Simulation summary

AcGeNO2 [P21] was studied in HSE06, where its calculated direct gap Eg^dir equals 4.23 eV.
Within r2SCAN, KScHfO4 [Pmma] is found to have a net magnetization of 0.00 Bohr magnetons per atom.
Na2PdTe2 [C2/m] was studied in r2SCAN, where its volume equals 28.1 Å3/atom.
BiPdO2I [Cmcm] was studied in HSE06, where its volume equals 20.6 Å3/atom.
Within r2SCAN, PbMo2O6 [P4/mmm] is found to have a density of 6.95 g/cm^3, a cohesive energy per atom of 5.40 eV/atom and a density of states at the Fermi energy of 0.274 per eV per atom.
Experiment gives Ga2Mn2S5 (P-3m1) a smallest direct gap of 1.92 eV (powder, diffuse reflectance). Within HSE06, Ga2Mn2S5 [P-3m1] is found to have a calculated direct gap Eg^dir of 1.79 eV.
MgZnTe2 [Pna21] was studied in r2SCAN+rVV10, where its formation energy equals -0.76 eV/atom.
C14 VBe2 [P63/mmc] was studied in BEEF-vdW, where its calculated Eg equals 0.00 eV.
Au4N4Ti5 [P-3m1] was studied in r2SCAN, where its calculated Eg equals 0.00 eV.
Within r2SCAN, CrMgO6V2 [R3] is found to have a formation energy of -2.65 eV/atom.
Within r2SCAN, Pt2WZn [P4/mmm] is found to have a calculated Eg of 0.00 eV.
Within r2SCAN, La2OsRuSi2 [P-4m2] is found to have a volume of 21.7 Å3/atom.
Within r2SCAN, Cs4CrAgAs3 [P21/m] is found to have a largest local moment of 3.39 μB, a magnetisation μ0M of 0.00 T and a min(E_non-FM) − EFM of -76.2 meV per magnetic atom.
F2NaOW [Pna21] was studied in r2SCAN+rVV10, where its calculated direct gap Eg^dir equals 1.39 eV.
Within r2SCAN+U, TlSr2NiO5 [Ima2] is found to have a formation energy of -1.84 eV/atom.
Measurements on PdBi (sobolevskite, P63/mmc) find a density of 11.88 g/cm³ (X-ray density). PdBi [Cmcm] was studied in r2SCAN, where its density equals 12.19 g/cm^3, its energy above the lowest-energy combination of other phases equals 47 meV atom⁻¹, its cohesive energy per atom equals 3.44 eV/atom and its density of states at the Fermi energy equals 0.43 per eV per atom.
AgLuS2 [I41md] was studied in r2SCAN, where its net magnetization equals 0.00 Bohr magnetons per atom.
K5Ru8P9 [C2/m] was studied in r2SCAN+rVV10, where its formation energy equals -0.67 eV/atom.
Within PBE, As2HgO6 [P-31m] is found to have a density of 6.85 g/cm^3, an energy above the lowest-energy combination of other phases of -40 meV atom⁻¹ and a cohesive energy per atom of 3.74 eV/atom.
Within PBE, Nb9Ru7 [Pm-3m] is found to have a volume of 16.2 Å3/atom.
AsGdRh [Pnma] was studied in r2SCAN, where its bulk modulus K equals 129 GPa.
Within r2SCAN, Ge2ThV2 [I4/mmm] is found to have a largest local moment of 1.54 μB, a magnetisation μ0M of 0.00 T, an absolute value of the spin polarization at EF of 0.0 % and a min(E_non-FM) − EFM of -62.2 meV per magnetic atom.
CuFe2O4 [I-4] was studied in r2SCAN, where its volume equals 13.0 Å3/atom.
Li2VCl4 [Imma] was studied in r2SCAN+U, where its net magnetization equals 0.00 Bohr magnetons per atom.
BeSiTi [P63/mmc] was studied in r2SCAN, where its net magnetization equals 0.00 Bohr magnetons per atom.
Ca2Cl7Cs3 [I4/mmm] was studied in r2SCAN, where its volume equals 34.0 Å3/atom.
Within PBEsol, Rb6Fe2Ge5As7 [R3m] is found to have a net magnetization of 0.00 Bohr magnetons per atom.
Within r2SCAN, O3RaTi [R3m] is found to have an energy released on reacting with solid Si of 0.68 eV per Si atom and a mass of Si taken up in step 1 relative to initial sample mass of 5.5 %.
Within HSE06 with spin-orbit coupling, AuCsO2 [Cmcm] is found to have a calculated Eg of 3.41 eV.
As measured, Ag3IS (Pm-3m) has a volume of 23.39 Å³/atom (diffraction). Ag3IS [Pm-3m] was studied in r2SCAN+rVV10, where its volume equals 23.9 Å3/atom.
Within r2SCAN+D4, NbSeTe [P3m1] is found to have a volume of 24.8 Å3/atom.
Within r2SCAN, Ir2NiTa [P4/mmm] is found to have a density of 18.54 g/cm^3, an energy above the lowest-energy combination of other phases of 41 meV atom⁻¹, a cohesive energy per atom of 7.29 eV/atom and a density of states at the Fermi energy of 0.39 per eV per atom.